Computed values

Crystal & Space group & Case & Method & Remark & Result & measured \\
\hline
MoRuSi & F-43m & (110) surface, 8.1 Å film & GGA-PBEsol & - & electronic DOS in a window of about ±0.2 eV centered on the Fermi energy 0.724 states/eV per atom & - \\
orthorhombic nickel monosilicide (001) & Pmmn, #59 & 14.0 Å thin film & r²SCAN & doubtful: it includes the strain energy of another functional's geometry & E_surf 2.0 J/m² & - \\
trigonal HfSTe & P3m1, #156 & 2D form, 2L & PBE+D3(BJ) & doubtful & WF 4.8 eV & - \\
ScGa3O6 & R3 & - & GGA-PBEsol & - & one-third of the trace of the high-frequency dielectric tensor 4.534; long-wavelength index of refraction (isotropic average) 2.129; optical birefringence (extraordinary minus ordinary) -0.049 & - \\
half-Heusler TaFeSb (110) & - & 4.2 Å thin film & r²SCAN & - & average nearest-neighbour interatomic distance 2.374 Å; slab thickness between the outermost nuclei 2.613 Å; shortest nearest-neighbor distance 2.257 Å & - \\
W & Im-3m & (111) surface, 4.6 Å film & GGA-PBEsol & doubtful & electronic DOS in a window of about ±0.2 eV centered on the Fermi energy 0.587 states/eV per atom & - \\
tetragonal CsKF₂ & P4/mmm, #123 & neutral vacant F site (Va_F) (next to 4 Cs and 2 K), 32 atoms per supercell & GGA-PBEsol & - & net spin magnetisation per cell 0.940 μB; largest local spin magnetic moment μ_spin 0.018 μB & - \\
orthorhombic LiYAlSi₂ (100) & Imm2, #44 & 6.0 Å thin film & GGA-PBE & - & average nearest-neighbour interatomic distance 2.623 Å; slab thickness between the outermost nuclei 4.218 Å; shortest nearest-neighbor distance 2.381 Å & - \\
tetragonal Zn₅SeTe₄ & I4̄, #82 & - & GGA-PBEsol & - & unit-cell parameter a 9.457 Å; c-axis length 5.982 Å; mass density 5.688 g/cm3; average nearest-neighbour interatomic distance 2.538 Å; shortest nearest-neighbor distance 2.459 Å & - \\
zinc-blende magnesium telluride (110) & - & 4.6 Å thin film & GGA-PBE & - & ionization energy 6.0 eV & - \\
wurtzite AlP & P63mc & (11-20) surface, 7.8 Å film & rSCAN & - & ionization energy 6.2 eV & - \\
antimony & - & (0001)-cut slab, thickness ≈ 15 Å, Bi substituted for the outermost Sb & LDA & - & WF 4.0 eV & - \\
β-ditantalum nitride & - & - & PET-OMAD-S (machine-learned potential) & - & ΔEf -1.1 eV per atom & formation enthalpy -270.7 kJ/mol (298.15 K, combustion bomb calorimetry) \\
rhombohedral tetraindium tritelluride & R3̄m, #166 & - & r²SCAN & doubtful: it includes the strain energy of another functional's geometry & ΔEf -0.3 eV per atom & In4Te3 (Pnnm): formation enthalpy -235.5 kJ/mol, or -0.3487 eV/atom (powder, 298.15 K, bomb calorimetry of the reaction with Te to InTe) \\
monoclinic Ge₃Si₇C₂ & Cm, #8 & - & GFN1-xTB (tight binding) & - & bulk elastic modulus 101 GPa & - \\
Sn2Pt2S7Se & Cm & sheet, 2 layers & PBE+D3(BJ) & - & hole effective mass (harmonic mean over directions) 0.955 m₀ & - \\